{"formula": "RuNiCuGa", "sg": "F-43m", "xc": "optB88-vdW", "V/N [Å3/atom]": 12.8}
{"formula": "alpha-bismuth oxide", "xc": "DFT (PBEsol)", "V/N [Å3/atom]": 16.3, "experiment": "volume = 16.51 Å³/atom (diffraction)"}